{"compound": "zinc-blende mercury(II) telluride", "system": "-1% uniaxial strain along [111]", "method": "r2SCAN+rVV10", "volume per atom [Å³ per atom]": 34.6, "observed": "unstrained HgTe (F-43m): volume 33.85 Å³/atom (diffraction)"}
{"compound": "AlScCu₂O₂Te₂", "space_group": "P4mm, no. 99", "method": "r²SCAN", "volume per atom [Å³ per atom]": 16.2}